Simulation summary

formula, symmetry, system, theory, V/N [A^3/atom], expt.
hcp Al, P63/mmc, -0.5% biaxial strain in the (0001) plane, DFT-PBE, 16.5, unstrained Al (Fm-3m): volume = 16.41 Å³/atom (diffraction)
zinc-blende SiC, -, -, PET-MAD-S 1.6+D3(BJ) (machine-learned potential), 10.2, volume = 10.35 Å³/atom (diffraction)
CaNiSi2O6, C2/c, -2% uniaxial strain along [001], DFT-PBE, 11.2, unstrained CaNiSi2O6 (C2/c): volume = 10.88 Å³/atom (diffraction)
ZrNb5N6, #65, pressurized to 6 GPa, PET-MAD-S 1.6 (machine-learned potential), 10.8, -
CeSn3, Pm-3m, -, DFT-PBEsol, 24.9, volume = 26.14 Å³/atom (diffraction)
PtAu, R-3m, -, PET-OMAD-S (machine-learned potential), 15.9, -
CoPd, #187, -, DFT-PBEsol, 12.8, -
Ni2Cu3, #12, -, DFT-PBE, 11.4, -
ordered Zr0.25Ti1.75N, #8, -, DFT-PBEsol, 12.5, -
K6ZnSe4, #186, -, DFT-PBE, 33.4, -
W2CoB2, #71, -1% strain applied along the [100] axis, DFT-PBEsol, 10.1, unstrained W2CoB2 (Immm): volume = 10.26 Å³/atom (diffraction)
ordered Mg0.25Cd0.75S, #160, -, DFT-PBEsol, 24.2, -
hexagonal CdTe, #186, -0.5% strain applied along the [1-100] axis, DFT-PBEsol, 33.8, unstrained CdTe (F-43m): volume = 34.01 Å³/atom (diffraction)
ordered Sc0.5Al0.5N, #123, (110) plane strained biaxially by -1%, DFT-PBE, 10.1, -
cubic ZrO2, Fm-3m, -, DFT-PBEsol, 10.9, volume = 11.34 Å³/atom (diffraction)
Na3As-type Na3Sb, -, -, DFT-PBEsol, 29.0, volume = 29.48 Å³/atom (diffraction)
FeAlO3, R32, -, DFT-r2SCAN, 9.3, "FeAlO3 (Pna21): volume = 9.82 Å³/atom (30 K, diffraction)"
Eu2Rh4Pt3In16, #65, -, PBE+U, 22.6, -
CrScF5, Immm, -, DFT-PBEsol, 14.2, -
Ti2NbN3, #139, (001) plane strained biaxially by +1.5%, DFT-PBEsol, 10.0, -
GaAlPSb, #160, -, PET-OMat-S (machine-learned potential), 25.1, -
GaIn2N3, #156, -, DFT-PBEsol, 14.1, -
CdZnSe2, P63mc, -1.5% biaxial strain in the (0001) plane, DFT-PBEsol, 24.8, -
AgAlAs2P2, #5, pressurized to 0.5 GPa, DFT-PBEsol, 20.2, -
MnFeCo2, Cmm2, -, PET-OMat-S (machine-learned potential), 11.3, -
ordered CdSe0.75S0.25, #215, -, r2SCAN+D4, 27.8, -
NbSiAs, #129, -, DFT-r2SCAN, 16.2, volume = 16.04 Å³/atom (diffraction)
Zn4SnSe5, #166, -, MACE-MPA-0 (machine-learned potential), 20.8, -
wurtzite InSb, -, -, DFT-PBEsol, 34.6, InSb (F-43m): volume = 33.98 Å³/atom (diffraction)
Sc2AlIn3N6, #1, (010) plane strained biaxially by -0.75%, CHGNet 0.3.0 (machine-learned potential), 14.6, -
γ-Ge3N4, -, -, LAK, 10.2, -
ordered Si0.5Ge0.5O2, #1, -, DFT-PBEsol, 15.8, -